Al6P2AsSb3 (#156), at the lattice parameters of Ga6P2AsSb3; r2SCAN0; calculated band gap: 1.79 eV
Zr3In2Al (#123); r2SCAN; volume: 21.0 Å³/atom
scheelite-type calcium molybdate, ε_[110] = -1.5%, uniaxial; LDA; calculated band gap: 3.43 eV; vs measured: unstrained CaMoO4 (I41/a): band gap = 4.76 eV (single crystal, optical absorption edge)
Hf2ZrIr6Pt3 (#12); PBEsol; density of states within about 0.4 eV of the Fermi level: 0.512 states/eV per atom; shear modulus (Hill average): 172.5 GPa; Young's modulus (Hill average): 432.0 GPa; highest zone-centre vibration of the computed cell: 218.1 cm⁻¹; energy of mixing from ZrIr2Pt and HfIr2Pt in the P4/mmm structure: 0.386 meV/atom; Poisson's ratio (Hill average): 0.252
aluminum niobate (#119), initial structure: I-4m2; RPA@r2SCAN; formation energy: -2.95 eV/atom
SrHN (#107); PBEsol; bulk modulus: 62 GPa
YAgS2 (#10); r2SCAN; density: 4.635 g/cm³; mean distance to the nearest neighbour: 2.571 Å; lattice constant a: 6.671 Å; lattice constant b: 4.029 Å; lattice constant c: 6.958 Å; β of the conventional cell: 91.57 °
MgHfIrZn (F-43m); PBEsol; density of states within about 0.2 eV of the Fermi level: 0.551 states/eV per atom; mean Fermi velocity: 4.876 10⁵ m/s; shear modulus (Hill average): 51.45 GPa; Young's modulus (Hill average): 138.0 GPa; elastic constant C11: 177.7 GPa; elastic constant C12: 128.2 GPa
AgAu (#51); HSE06; calculated band gap: 0.00 eV
Hf2TaRu (#123); r2SCAN; resistivity times mean free path, ρλ (in the basal plane): 6.716 10⁻¹⁶ Ω m²; resistivity times mean free path, ρλ (along c): 18.66 10⁻¹⁶ Ω m²
ordered Cs0.6Li0.4I (#44); r2SCAN; formation energy: -1.75 eV/atom
cubic perovskite CsYbCl3; r2SCANh; calculated band gap: 2.31 eV
BaTiIrGa (F-43m); r2SCAN (remark: doubtful: the gap is so narrow that the bands may be crossed or inverted); calculated smallest direct gap: 0.539 eV
Rb2NaInCl4 (#10); PBEsol; volume: 30.8 Å³/atom
LuAuSSe (#166); r2SCANh; calculated band gap: 1.67 eV
Mg2Pb4S3Se3 (Cm); HSE06; formation energy: -0.83 eV/atom
Cd2Mg3S2Te3 (#160), biaxially strained by +1% in the (0001) plane; HISS; calculated band gap: 1.87 eV
ZnAg3Zr4Bi4 (I4mm), on the lattice of Mg3ZnZr4Bi4; PET-OMat-S (machine-learned potential) (remark: without LO-TO splitting); highest zone-center phonon frequency: 198 cm-1
CoPt2NiSi2 (R3m), +0.75% biaxial strain in the (0001) plane; r2SCAN (remark: without LO-TO splitting); highest zone-center phonon frequency: 385 cm-1
1T-PtS2 (P-3m1), -3% biaxial strain in the (10-10) plane; HSE06+D3; calculated band gap: 1.10 eV; vs measured: unstrained PtS2 (P-3m1): band gap = 0.7 eV (powder, quoted from Hulliger)
GaAlB3N5 (#160); r2SCAN; mean electron effective mass: 0.44 m_e
ordered Hf0.5Zr0.5N (#194); HSE06 (remark: doubtful: it includes the strain energy of another functional's geometry); formation energy: -1.87 eV/atom
CuVN2 (#166); r2SCAN; calculated band gap: 0.00 eV
YLiO2 (R-3m); HSE06; calculated band gap: 4.90 eV
Nb5Ru (#123); HSE06; lowest optical phonon at the zone centre (negative if imaginary): 84.40 cm⁻¹
Nb5Ir (#65); r2SCAN (remark: without LO-TO splitting); highest zone-center phonon frequency: 245 cm-1
ordered Ti0.5Hf0.5C (#166); HSE06 (remark: without LO-TO splitting); highest zone-center phonon frequency: 732 cm-1
Co4SnSi7 (P-43m); GFN1-xTB (tight binding); volume: 13.9 Å³/atom
NbMoN (#31); LDA; density of states within about 0.2 eV of the Fermi level: 0.701 states/eV per atom
LaZnSi (#194); PBEsol (remark: without LO-TO splitting); highest zone-center phonon frequency: 331 cm-1
Sc3N2 (#166); SCAN (remark: doubtful: it includes the strain energy of another functional's geometry); formation energy: -1.76 eV/atom
Mg2PtZn (#194); LDA; formation energy: -0.55 eV/atom